{"compound": "NaLiI6O16", "space_group": "P-4", "method": "DFT (PBE)", "lattice constant a [Å]": 8.091, "c [Å]": 6.029}
{"compound": "ordered CdTe0.25Se0.75", "space_group": "P-43m", "method": "PBEsol0", "remark": "doubtful: it includes the strain energy of another functional's geometry", "energy relative to the composition-weighted average of CdTe and CdSe in their F-43m forms [meV/atom]": 12.02}
{"compound": "CsRbZn2Br6", "space_group": "P-6m2", "method": "DFT (PBEsol)", "remark": "doubtful", "direction-averaged hole mass mh (harmonic mean) [mₑ]": 0.996}
{"compound": "Nb2WCN2", "space_group": "P3m1", "system": "(11-20) surface, 8.8 Å film", "method": "r2SCAN meta-GGA", "electronic DOS in a window of about ±0.2 eV centered on the Fermi energy [states/eV per atom]": 0.492}
{"compound": "ordered Ga0.8Al0.2Sb", "space_group": "Cm", "system": "P atom occupying a Sb lattice site (PSb) (site 1 of 5), 1 in every 15 substituted", "method": "DFT (PBEsol)", "ΔE_sub [eV]": -0.35}
{"compound": "GaAlO3 (11-20) surface", "space_group": "R3m", "system": "t_film = 7.7 Å", "method": "TPSS", "computed band gap [eV]": 2.33, "experiment": "GaAlO3 (alloy, R-3c): band gap = 6.45 eV (film, XPS energy-loss onset)"}
{"compound": "platinum diarsenide", "space_group": "P-3m1", "method": "r2SCAN meta-GGA", "average volume per atom [A^3/atom]": 18.5, "experiment": "PtAs2 (Pa-3): volume = 17.71 Å³/atom (diffraction)"}
{"compound": "ZrSnS4", "space_group": "P2/m", "system": "2D sheet, number of layers: 1", "method": "r2SCAN+rVV10", "IP [eV]": 6.91}
{"compound": "Bi13O20", "space_group": "I23", "system": "neutral Bi vacancy (VBi) (4-fold site), Bi-rich environment, 33 atoms per supercell", "method": "DFT (PBE)", "defect formation energy [eV]": 5.19}
{"compound": "Al2Cu (10-10) surface", "space_group": "P-3m1", "system": "t_film = 7.4 Å", "method": "DFT (PBEsol)", "electronic DOS in a window of about ±0.2 eV centered on the Fermi energy [states/eV per atom]": 0.326}
{"compound": "YScCo4B4", "space_group": "P4/mmm", "method": "DFT (PBE)", "lattice constant a [Å]": 3.515, "c [Å]": 8.949}
{"compound": "EuCo2Al9", "space_group": "P6/mmm", "method": "DFT (PBE)", "lattice constant a [Å]": 7.878, "c [Å]": 3.879, "experiment": "a = 7.865, c = 3.898 Å (293 K, diffraction)"}
{"compound": "ordered W0.5Mo0.5Te2", "space_group": "P-6m2", "system": "In atom occupying a Mo lattice site (InMo), 1 in every 4 substituted", "method": "HSEsol", "remark": "doubtful", "net spin magnetisation per cell [μB]": 0.500, "largest local spin magnetic moment μ_spin [μB]": 0.060}
{"compound": "Sn2Pt2Se7S", "system": "2D sheet", "method": "rev-vdW-DF2", "formation energy from the elements [eV atom⁻¹]": -0.28}
{"compound": "Zr4S2Se3Te3", "space_group": "P3m1", "system": "neutral Zr vacancy (VZr) (site 1 of 4), relative to the pure elements, supercell of 48 atoms", "method": "r2SCAN+rVV10", "defect formation energy [eV]": 4.75}
{"compound": "hcp yttrium", "space_group": "P6_3/mmc", "system": "neutral C interstitial (C_i), cell size N_atoms = 36", "method": "DFT-LDA", "electronic DOS in a window of about ±0.4 eV centered on the Fermi energy [states/eV per atom]": 1.594}
{"compound": "elemental rhodium (111) surface", "system": "t_film = 15.3 Å", "method": "revPBE", "remark": "doubtful: the k-mesh, or the interpolation on it, may be too coarse", "electronic DOS in a window of about ±0.2 eV centered on the Fermi energy [states/eV per atom]": 1.403}
{"compound": "NaNO2", "space_group": "Imm2", "system": "(010) surface, 5.4 Å film", "method": "HSE06@PBE", "electron affinity (EA) [eV]": 3.19}
{"compound": "Ga4Al3As6Sb", "space_group": "I-4m2", "method": "PET-OMat-S (machine-learned potential)", "formation energy from the elements [eV atom⁻¹]": -0.33}
{"compound": "columbium (111) surface", "system": "t_film = 6.6 Å", "method": "rev-vdW-DF2", "computed band gap [eV]": 0.00, "experiment": "bulk Nb (Im-3m): band gap = 0 eV (a metal, no gap)"}
{"compound": "CrB-type zirconium monosilicide (001) surface", "system": "t_film = 9.4 Å", "method": "DFT (PBE)", "remark": "doubtful", "electronic DOS in a window of about ±0.2 eV centered on the Fermi energy [states/eV per atom]": 0.322}
{"compound": "Ba2TaSnO6", "space_group": "P4/mmm", "method": "DFT (PBEsol)", "formation energy from the elements [eV atom⁻¹]": -2.68}
{"compound": "TiZrN2", "space_group": "P4/mmm", "system": "(110) surface, 6.6 Å film", "method": "r2SCAN meta-GGA", "average nearest-neighbor distance ⟨dNN⟩ [Å]": 2.148, "z_max − z_min of the slab's atomic positions [Å]": 4.598, "separation of the closest pair of atoms [Å]": 2.006}
{"compound": "TaNb3N4Br4", "space_group": "P3m1", "method": "SCAN", "computed band gap [eV]": 0.00}
{"compound": "Li3Mo2AlO6", "space_group": "C2/m", "system": "(100) surface, 4.5 Å film", "method": "DFT-LDA", "work function φ [eV]": 4.23}
{"compound": "LaMn2Ge2 (101) surface", "space_group": "I4/mmm", "system": "t_film = 7.6 Å", "method": "DFT (PBE)", "magnetic moment [μB/atom]": 1.05}
{"compound": "Nb2Co2SnPb", "space_group": "P-4m2", "method": "DFT (PBEsol)", "average volume per atom [A^3/atom]": 17.4}
{"compound": "LiGaVS4", "space_group": "Imma", "method": "DFT (PBE)", "electronic DOS in a window of about ±0.4 eV centered on the Fermi energy [states/eV per atom]": 0.446, "spin polarization near EF [%]": 73.54, "largest local spin magnetic moment μ_spin [μB]": 1.027}
{"compound": "HfZr2N3", "space_group": "I4/mmm", "system": "(110) surface, 4.6 Å film", "method": "DFT (PBE)", "average nearest-neighbor distance ⟨dNN⟩ [Å]": 2.215, "z_max − z_min of the slab's atomic positions [Å]": 2.438, "separation of the closest pair of atoms [Å]": 2.135}
{"compound": "Fe2CoNi", "space_group": "P4/mmm", "system": "(110) surface, 4.1 Å film", "method": "DFT (PBE)", "magnetic moment [μB/atom]": 2.06}
{"compound": "Hf3TaSi8", "space_group": "C222", "system": "neutral Hf vacancy (next to 2 Hf, 10 Si and 2 Ta), 24-atom cell", "method": "DFT (PBE)", "electronic DOS in a window of about ±0.4 eV centered on the Fermi energy [states/eV per atom]": 0.351}
{"compound": "PtNi3", "system": "slab cut parallel to the (111) plane, approximately 8 Å thick, with Mn on the outermost Pt sites", "method": "DFT (PBE)", "average nearest-neighbor distance ⟨dNN⟩ [Å]": 2.523, "thickness d from the bottommost to the topmost atom [Å]": 6.386, "nearest-neighbor distance between a substituted site and the rest of the film [Å]": 2.588}